Computed values

At the SevenNet-0 (machine-learned potential) level, FeCoGa (I4mm) (remark: doubtful: it relaxed to a cell whose proportions differ from the given one's by over 8%) shows an atomic volume of 12.1 A^3/atom.
According to LDA, Mo7Ru (#229) has an atomic volume of 14.9 A^3/atom.
According to HSE06, In2Ir2MgNiZr3 (#38) has an atomic volume of 18.2 A^3/atom.
At the PBEsol level, CdMgSTe (#119) (at 6 GPa) shows an atomic volume of 20.9 A^3/atom.
At the PET-OMAD-S (machine-learned potential) level, Ni2Ge (P63/mmc) (-0.8% uniaxial strain along [11-20]) shows an atomic volume of 11.4 A^3/atom.
At the HSE06 level, MgPbSnTe3 (#156) (+3% uniaxial strain along [0001]) shows an atomic volume of 31.3 A^3/atom.
At the r2SCAN level, C2HfV2 (#5) shows an atomic volume of 12.0 A^3/atom.
According to SevenNet-l3i5 (machine-learned potential), CoCuIrW (#216) (at 4 GPa) has an atomic volume of 13.4 A^3/atom.
At the MACE-MPA-0 (machine-learned potential) level, Tl2BiO5 (C2/c) (-2.25% uniaxial strain along [100]) shows an atomic volume of 15.7 A^3/atom.
According to TM, AlCdPd2Sr (#119) has an atomic volume of 21.2 A^3/atom.
When BaFCl (P4/nmm) is measured, the volume is 23.25 Å³/atom (diffraction). At the PET-MAD-S 1.6 (machine-learned potential) level, matlockite-type BaFCl (P4/nmm) shows an atomic volume of 23.5 A^3/atom.
Experiment gives K3GaF6 (Fm-3m) a volume of 16.26 Å³/atom (diffraction). At the HSE06 level, potassium hexafluorogallate (#87) shows an atomic volume of 16.5 A^3/atom.